Computed values

Hg3Se2Br2 (C2/m)
functional: BLYP
remark: it relaxed far from the starting structure
lattice constant a: 20.558 Å
lattice constant b: 10.038 Å
lattice constant c: 9.904 Å
cell angle β: 90.56 degrees
experimental value: a = 17.529, b = 9.408, c = 9.775 Å (on the paper's own axes)

BaMn2P2 (I4/mmm)
functional: r2SCAN+D4
isotropic shear modulus: 37.7 GPa
isotropic Young's modulus: 92.4 GPa
isotropic Poisson's ratio: 0.226
elastic constant C11: 128 GPa
elastic constant C12: 15.4 GPa
elastic constant C13: 32.0 GPa

LiH (Fm-3m)
functional: HSE06
calculated least direct gap: 3.96 eV

bismuth copper selenium oxide (BiCuOSe) (P4/nmm)
functional: vdW-DF-cx
longitudinal speed of sound: 3.87 km/s
transverse speed of sound: 1.98 km/s
Debye temperature: 256 K
experimental value: longitudinal speed of sound = 3290 m/s, transverse speed of sound = 1.9 km/s (polycrystal, 295 K, ultrasonic pulse-echo), Debye temperature = 243 K (polycrystal, from elastic constants, from ultrasonic speeds of sound)

iron trigallide (FeGa3) (P4_2/mnm)
functional: LAK
formation energy: 0.06 eV/atom
experimental value: formation enthalpy = -99.2 kJ/mol, or -0.257 eV/atom (powder, 298 K, direct synthesis calorimetry)

CuAs2O4 (P42/mbc)
functional: r2SCANh
calculated least direct gap: 3.14 eV

InHg7S6Cl5 (P-1), on the r2SCAN+rVV10 structure
functional: LC-ωPBE
calculated least direct gap: 7.49 eV

Cu2ZnSnS4 (I-4)
functional: revPBE
volume: 21.0 Å³/atom
experimental value: volume = 20.02 Å³/atom (293 K, diffraction)

rock-salt cadmium monoxide
functional: r2SCAN0
remark: without LO-TO splitting
highest zone-center phonon: 272 cm-1
experimental value: highest zone-centre phonon = 262 cm⁻¹ (rocksalt, infrared measurements)

InTiNi2 (Fm-3m)
functional: PBE
lattice constant a: 6.128 Å
experimental value: a = 6.098 Å (X-ray diffraction)

barite-type barium chromate(VI)
functional: SCAN
lattice constant a: 9.086 Å
lattice constant b: 5.511 Å
lattice constant c: 7.320 Å
experimental value: a = 9.117, b = 5.526, c = 7.335 Å (powder X-ray diffraction at ambient conditions, on the paper's own axes)

cerium(III) nitride (CeN) (Fm-3m)
functional: SCAN
volume: 16.2 Å³/atom
experimental value: volume = 15.73 Å³/atom (diffraction)